DFT results

Compound	Symmetry	System	experiment	Functional	Remark	Result
(001) MgGeO3 surface	C2/m	17.8 Å film	-	DFT-PBE	-	electron affinity 4.55 eV
K5SnAs3	P21/c	neutral As vacancy (V_{As}) (6-fold site), 36-atom cell	-	DFT (LDA)	-	net spin moment of the cell 0.994 μB; largest spin moment on one atom 0.150 μB
C15 HfFe2	Fd-3m	Pt substituting for Fe, 1 in 16	-	DFT-r2SCAN	doubtful: it includes the strain energy of another functional's geometry	substitution energy -1.27 eV
ZrVWC2	R3m	-	-	SevenNet-l3i5 (machine-learned potential)	-	lowest optical phonon at the zone centre (negative if imaginary) 105.9 cm⁻¹
InGa3B2P6	P3m1	neutral P vacancy (V_{P}) (site 5 of 6), 36-atom cell	-	DFT-PBEsol	-	mean outward shift of the defect site's first shell of neighbours 0.315 Å; largest shift of a host atom 0.607 Å
Cr	Im-3m	-	-	r2SCAN+rVV10	-	density of states within about 0.2 eV of the Fermi level 0.617 states/eV per atom; mean Fermi velocity 5.673 10⁵ m/s
(010) Ga3Sb2P surface	Imm2	12.5 Å film	-	DFT-PBE	-	calculated smallest direct gap 0.490 eV
CuSO4	Cmcm	-	CuSO4 (Pnma): volume 11.36 Å³/atom (diffraction)	DFT-PBEsol	-	volume 11.0 Å³/atom